- Fe₃Ni₃C₂ [C2, monoclinic], uniaxial strain ε = -3% along [001]: DFT-PBE density of states within about 0.2 eV of the Fermi energy 0.739 states/eV per atom, spin polarisation near the Fermi level -31.82 %, largest local spin magnetic moment μ_spin 2.185 μB
- L10 FePt: DFT (LDA) density of states within about 0.2 eV of the Fermi energy 0.694 states/eV per atom, avg. Fermi velocity vF 4.896 10⁵ m/s, spin polarisation near the Fermi level -41.61 %, largest local spin magnetic moment μ_spin 2.890 μB; vs measured: ordered moment = 2.8 μB (for Fe, by neutron diffraction, on a bulk sample)
- hcp Pt [P63/mmc]: DFT (LDA) (remark: doubtful) density of states within about 0.2 eV of the Fermi energy 1.867 states/eV per atom
- AgSn [R-3m, rhombohedral]: DFT (LDA) density of states within about 0.2 eV of the Fermi energy 0.318 states/eV per atom, ΔE relative to P3m1 -47.17 meV per atom